Computed values

| formula | symmetry | method | volume [Å³/atom] | measured |
|---|---|---|---|---|
| Al6SiGe | P-6m2 | GGA-PBE | 16.7 | - |
| BaMg2Tl | Fm-3m | GGA-PBEsol | 27.8 | - |
| Si4Ge3C | P-43m | DFT-LDA | 17.8 | - |
| Cd4SSe3 | Pmm2 | DFT-LDA | 26.5 | - |
| Ce3ZrO8 | Pm-3m | MACE-MPA-0 (machine-learned potential) | 13.0 | - |
| Cu (copper) | Fm-3m | PET-OMat-S (machine-learned potential) | 11.8 | volume = 11.81 Å³/atom (diffraction) |
| TiSn2S4Se2 | C2/m | PBE+D3(BJ) | 22.1 | - |
| PdPBr | P212121 | GGA-PBE | 21.8 | - |